- MoS2 in P63/mmc: QSGW with the vertex quasiparticle band gap from QSGW including vertex corrections 1.22 eV, smallest direct gap in vertex-corrected quasiparticle self-consistent GW 2.22 eV
- Cs<sub>2</sub>GeI<sub>4</sub> in I4/mmm: QSGW with the vertex quasiparticle band gap from QSGW including vertex corrections 1.58 eV, smallest direct gap in vertex-corrected quasiparticle self-consistent GW 1.58 eV
- Sr<sub>4</sub>Al<sub>6</sub>O<sub>12</sub>Te sodalite: QSGW with the vertex quasiparticle band gap from QSGW including vertex corrections 5.56 eV, smallest direct gap in vertex-corrected quasiparticle self-consistent GW 5.58 eV
- PbZrO<sub>4</sub> in P2/c: QSGW with the vertex quasiparticle band gap from QSGW including vertex corrections 4.23 eV, smallest direct gap in vertex-corrected quasiparticle self-consistent GW 4.42 eV
- Ca<sub>2</sub>YBiO<sub>6</sub> in R3: QSGW with the vertex quasiparticle band gap from QSGW including vertex corrections 4.86 eV, smallest direct gap in vertex-corrected quasiparticle self-consistent GW 5.04 eV
- K<sub>2</sub>MgSe<sub>2</sub> in Ibam: QSGW with the vertex quasiparticle band gap from QSGW including vertex corrections 4.80 eV, smallest direct gap in vertex-corrected quasiparticle self-consistent GW 5.03 eV
- Cu<sub>2</sub>CdSiSe<sub>3</sub>S in Cm: QSGW with the vertex quasiparticle band gap from QSGW including vertex corrections 1.82 eV, smallest direct gap in vertex-corrected quasiparticle self-consistent GW 1.82 eV
- Ag<sub>2</sub>CdSnTe<sub>3</sub>S in Cm: QSGW with the vertex quasiparticle band gap from QSGW including vertex corrections 0.87 eV, smallest direct gap in vertex-corrected quasiparticle self-consistent GW 0.90 eV
- BaTe<sub>2</sub>O<sub>6</sub> in Cmcm: QSGW with the vertex quasiparticle band gap from QSGW including vertex corrections 4.47 eV, smallest direct gap in vertex-corrected quasiparticle self-consistent GW 5.13 eV
- B3 aluminum antimonide: QSGW with the vertex quasiparticle band gap from QSGW including vertex corrections 1.99 eV, smallest direct gap in vertex-corrected quasiparticle self-consistent GW 2.44 eV; vs experimental value: band gap = 1.6 eV (300 K), smallest direct gap = 2.3 eV (300 K)
- ZnInSiAs3 in Cm: QSGW with the vertex quasiparticle band gap from QSGW including vertex corrections 0.94 eV, smallest direct gap in vertex-corrected quasiparticle self-consistent GW 0.94 eV
- HP3-silicon disulfide: QSGW with the vertex quasiparticle band gap from QSGW including vertex corrections 4.97 eV, smallest direct gap in vertex-corrected quasiparticle self-consistent GW 5.08 eV
- spinel zinc gallate in Fd-3m: QSGW with the vertex quasiparticle band gap from QSGW including vertex corrections 5.94 eV, smallest direct gap in vertex-corrected quasiparticle self-consistent GW 6.16 eV
- orthorhombic germanium monosulfide: QSGW with the vertex quasiparticle band gap from QSGW including vertex corrections 1.93 eV, smallest direct gap in vertex-corrected quasiparticle self-consistent GW 2.00 eV; vs experimental value: band gap = 1.69 eV (orthorhombic layered, 80 K, optical absorption), smallest direct gap = 1.7 eV (single crystal, 20 K, photoreflectance)
- 15R-ZnS in R3m: QSGW with the vertex quasiparticle band gap from QSGW including vertex corrections 4.15 eV, smallest direct gap in vertex-corrected quasiparticle self-consistent GW 4.15 eV; vs experimental value: ZnS (cubic, F-43m): band gap = 3.68 eV (298 K)
- Ca<sub>3</sub>Ti<sub>2</sub>O<sub>7</sub> in Cmc2<sub>1</sub>: QSGW with the vertex quasiparticle band gap from QSGW including vertex corrections 5.10 eV, smallest direct gap in vertex-corrected quasiparticle self-consistent GW 5.16 eV; vs experimental value: band gap = 3.94 eV (single crystal, 300 K, optical absorption)